When Pt6NiZn2 in Fmmm is calculated with DFT (PBEsol), the density of states within about 0.4 eV of the Fermi level is 0.873 states/eV per atom. When a substitutional W impurity at the Hf site (15-fold site) in AlHf<sub>3</sub>N in Cmcm, #63 (1 in 18) is calculated with r2SCAN+SOC, the density of states within about 0.4 eV of the Fermi level is 0.429 states/eV per atom. We ran r2SCAN meta-GGA on Mn2Co3Ge in P-3m1 and found that its density of states within about 0.4 eV of the Fermi level is 0.493 states/eV per atom, its spin polarisation near the Fermi level is 63.16 % and its largest spin moment on one atom is 3.167 μB. When neutral B on the Pt site in B<sub>2</sub>CaLaNi<sub>6</sub>Pt<sub>2</sub> in P6/mmm, #191 (36-atom cell) is calculated with DFT (PBEsol), the density of states within about 0.4 eV of the Fermi level is 0.440 states/eV per atom. We ran r2SCAN meta-GGA on a neutral Cr monovacancy in CCrGaTa in P-6m2, #187 (32-atom cell) and found that its density of states within about 0.4 eV of the Fermi level is 0.399 states/eV per atom, its spin polarisation near the Fermi level is 23.34 %, its net spin moment of the cell is 11.16 μB and its largest spin moment on one atom is 1.940 μB. We ran DFT (PBEsol) on Fe<sub>3</sub>Ni<sub>2</sub>PdPt in P-1, #2 and found that its density of states within about 0.4 eV of the Fermi level is 1.022 states/eV per atom, its spin polarisation near the Fermi level is -43.06 %, its largest spin moment on one atom is 2.812 μB and its energy of mixing from Fe3Pt2Ni2 and Fe3Pd2Ni2 in the C2/m structure is -2.326 meV/atom. When a substitutional Cu impurity at the Rh site in Rh<sub>3</sub>Ti<sub>5</sub> in Im-3m, #229 (1 in 12) is calculated with optB88-vdW, the density of states within about 0.4 eV of the Fermi level is 1.103 states/eV per atom. We ran optB88-vdW on As<sub>3</sub>Pd<sub>2</sub>Sr<sub>3</sub> in P2<sub>1</sub>/m, #11 and found that its density of states within about 0.4 eV of the Fermi level is 0.373 states/eV per atom. When B<sub>2</sub>Mn in P6/mmm, #191 is calculated with HSE06 hybrid DFT (remark: not the ground state), the density of states within about 0.4 eV of the Fermi level is 0.243 states/eV per atom, the spin polarisation near the Fermi level is 48.58 % and the largest spin moment on one atom is 3.002 μB. In the lab, it shows an ordered moment of 2.6 μB (powder, for Mn, neutron diffraction). When As<sub>2</sub>BaCu<sub>4</sub> in R-3m, #166 is calculated with DFT (PBEsol), the density of states within about 0.4 eV of the Fermi level is 0.286 states/eV per atom. When V4AgTe8 in F-43m is calculated with HSE06 hybrid DFT, the density of states within about 0.4 eV of the Fermi level is 0.249 states/eV per atom, the spin polarisation near the Fermi level is -19.19 % and the largest spin moment on one atom is 2.048 μB. We ran SOGGA11 on a substitutional Co impurity at the Ni site in NiPTi in Pnma, #62 (1 in 8) and found that its density of states within about 0.4 eV of the Fermi level is 0.680 states/eV per atom. We ran DFT (PBEsol) on CaNi2RuO6 in R3 (remark: doubtful) and found that its density of states within about 0.4 eV of the Fermi level is 0.584 states/eV per atom, its spin polarisation near the Fermi level is 4.63 % and its largest spin moment on one atom is 1.131 μB. We ran DFT (PBEsol) on LiO<sub>6</sub>Ru<sub>2</sub>Sc in Pmc2<sub>1</sub>, #26 and found that its density of states within about 0.4 eV of the Fermi level is 0.664 states/eV per atom. We ran BEEF-vdW on a substitutional Mg impurity at the Mn site in Al<sub>2</sub>FeMnRh<sub>4</sub> in P4/mmm, #123 (1 in 4) and found that its density of states within about 0.4 eV of the Fermi level is 0.416 states/eV per atom, its spin polarisation near the Fermi level is -17.94 %, its net spin moment of the cell is 31.05 μB and its largest spin moment on one atom is 3.661 μB. We ran r2SCAN meta-GGA on neutral W on the Nb site (site 2 of 2) in Al<sub>12</sub>Nb<sub>2</sub>TiW in Cmm2, #35 (48-atom cell) and found that its density of states within about 0.4 eV of the Fermi level is 0.200 states/eV per atom.